L21 Co2TiGa by revPBE+D3 → m_spin(Co) 0.60 μ_B
Co2 Ge1 Mn1 in Fm-3m, No. 225 by revTPSS → m_spin(Co) 1.04 μ_B, m_spin(Mn) 2.94 μ_B [measured: ordered moment = 0.75 μB (for Co, spin moment, neutron scattering), ordered moment = 3.25 μB (for Mn, XMCD)]